[DFT (r2SCAN)] HoGa in Cmcm: density = 8.38 g/cm³, energy above competing phases = -43 meV/atom, states at Fermi level = 0.54 per eV per atom
[r²SCAN+rVV10] Li₃NdTe₃ in R3̄, #148: formation energy = -1.4 eV/atom
[r²SCANh] Cu₁₆Mo₈O₃₁S in P1, #1: calculated band gap with spin-orbit coupling = 1.94 eV, density = 4.73 g/cm³, energy above competing phases = 62 meV/atom
[RPBE] Er₅GeS₄ in I4/m, #87: adsorption energy of N by RPBE = 0.09 eV
[DFT (r2SCAN)] CoN₄₈W₂₃ in C2, #5 (remark: the magnetic order is undecided): largest atomic moment = 0.29 μB, magnetisation = 0.01 T, size of the spin polarisation at Fermi level = 97 %, lead of parallel spins over the best other order = 3 meV per magnetic atom
[DFT (r2SCAN)] IrMn₂ in Cmcm, #63, (010)-oriented surface: surface energy = 2.3 J/m2
[DFT (r2SCAN)] AgCuZnSnSe4 in I-4: formation energy = -0.4 eV/atom
[DFT (r2SCAN)] CV₃ in P6₃22, #182, (101̄0)-oriented surface: surface energy = 3.0 J/m2
[DFT (r2SCAN)] rock-salt CeN: volume = 16 Å³/atom [experiment: volume = 15.73 Å³/atom (diffraction)]
[DFT (r2SCAN)] La₅N₈Th₃ in R3̄m, #166: magnetic moment = 0.0 μB/atom
[DFT (r2SCAN)] Er2Ni2Au in Cmmm, no spin: volume = 18 Å³/atom
[hybrid DFT (HSE06)] Pb3TeSe2 in P-3m1: calculated least direct gap = 0.89 eV, calculated band gap with spin-orbit coupling = 0.21 eV
[r²SCAN+rVV10] La₂SnZn₅ in Amm2, #38: bulk modulus = 70 GPa
[r²SCAN+rVV10] Hg5SeS4 in R3m: magnetic moment = 0.0 μB/atom
[the study of a defect (r²SCAN, against HSE06's band edges)] β-Ga₂O₃, Al interstitial: defect's formation energy in mid-gap, under the growth that favours it = 0.20 eV, interstitial's formation energy in mid-gap, from its element = -3.03 eV
[derived from HSE06, and from the study of doping limits (r²SCAN+rVV10, against HSE06's band edges)] BaP₂Sn₂ in R3̄m, #166: span between the two doping limits = 1.56 eV
[DFT (r2SCAN)] B₆CdO₁₈SnSr₆ in R3̄, #148: magnetic moment = 0.0 μB/atom
[DFT (r2SCAN)] CaZrP2 in R-3m: volume = 21 Å³/atom
[r²SCAN+rVV10] Ru₂Sc in P6₃/mmc, #194, (101̄1)-oriented surface: surface energy = 2.6 J/m2
[derived from HSE06, and from the study of doping limits (r²SCAN, against HSE06's band edges)] low-temperature argyrodite Cu₈GeS₆: span between the two doping limits = 0.61 eV
[r²SCAN+U] K2Fe2O(BO3)2 in P321: volume = 15 Å³/atom [experiment: volume = 14.46 Å³/atom (93 K, diffraction)]
[DFT (r2SCAN)] farringtonite Mg3(PO4)2 in P21/c, (100) surface: surface energy = 1.0 J/m2
[GW (G0W0 from r²SCAN)] F₂O₂Sr₂ in C2/m, #12, start: r²SCAN: calculated band gap = 6.6 eV
[DFT (r2SCAN)] EuYIn in P63/mmc, (10-12) surface: surface energy = 0.9 J/m2